Calculated properties

| formula | space group | case | functional | remark | result | experiment |
|---|---|---|---|---|---|---|
| costibite CoSbS | Pmn21 | Mn substituting for Co, 1 in 8 | DFT (PBE) | doubtful: it includes the strain energy of another functional's geometry | energy of substitution 0.4 eV | - |
| (100) monoclinic YSc₄N₅ surface | C2/m, monoclinic | 9.3-Å-thick slab | DFT (PBE) | - | EA 3.2 eV | - |
| black As | - | nanosheet, 1-layer-thick film | DFT (LDA) | - | EA 4.1 eV | - |
| cubic ordered InAs₀.₂₅P₀.₇₅ | P4̄3m, cubic | - | DFT (PBE) | - | length of lattice vector a 6.002 angstrom | - |
| trigonal Pt₆SeS₅Te₆ | P31m, trigonal | - | r2SCAN+D3(BJ) | - | ΔE_f -0.4 eV per atom | - |
| SnSi5C6 | Cm | Sb substituting for Si (site 1 of 5), 1 in 10 | rev-vdW-DF2 | - | calculated largest eigenvalue gap in the neighborhood of the Fermi level 0.998 eV; calculated highest occupied to lowest unoccupied eigenvalue gap 0.000 eV | - |
| WMoS2Se2 | P3m1 | Te substituting for S (next to 3 Mo), 1 in 8 | HSE06@PBE | - | calculated largest eigenvalue gap in the neighborhood of the Fermi level 1.216 eV; calculated highest occupied to lowest unoccupied eigenvalue gap 1.216 eV | WMoS2Se2 (alloy, P63/mmc): optical gap = 1.74 eV (nanostructure, UV-Vis absorbance) |
| orthorhombic TiSi | Cmmm, orthorhombic | - | MACE-MPA-0 (machine-learned potential) | - | mean atomic volume 14 A^3/atom | - |